Calculated properties

DFT-r2SCAN run on LaCo3H in R3m finished: volume = 15 Å³/atom
DFT-r2SCAN run on Ca3CdPb2 in Cmmm, nonmagnetic calculation finished: volume = 29 Å³/atom
DFT-r2SCAN run on TlAcS4 in P4/nbm finished: volume = 27 Å³/atom
r²SCAN+U run on Fe3GaO6 in Ima2 finished: volume = 11 Å³/atom
DFT-r2SCAN run on BeMoO4 in C2221 finished: volume = 19 Å³/atom
r²SCAN+rVV10 run on ordered In0.5Al0.5Cl2 in Pnna finished: volume = 28 Å³/atom [expt.: In0.5Al0.5Cl2 (Pnma): volume = 29.78 Å³/atom (298 K, diffraction)]
r²SCAN+D4 run on Ge2As2Te5 in P-3m1 finished: volume = 28 Å³/atom
r²SCAN+rVV10 run on Be(OH)2 in C2 finished: volume = 7 Å³/atom [expt.: Be(OH)2 (P212121): volume = 7.38 Å³/atom (diffraction)]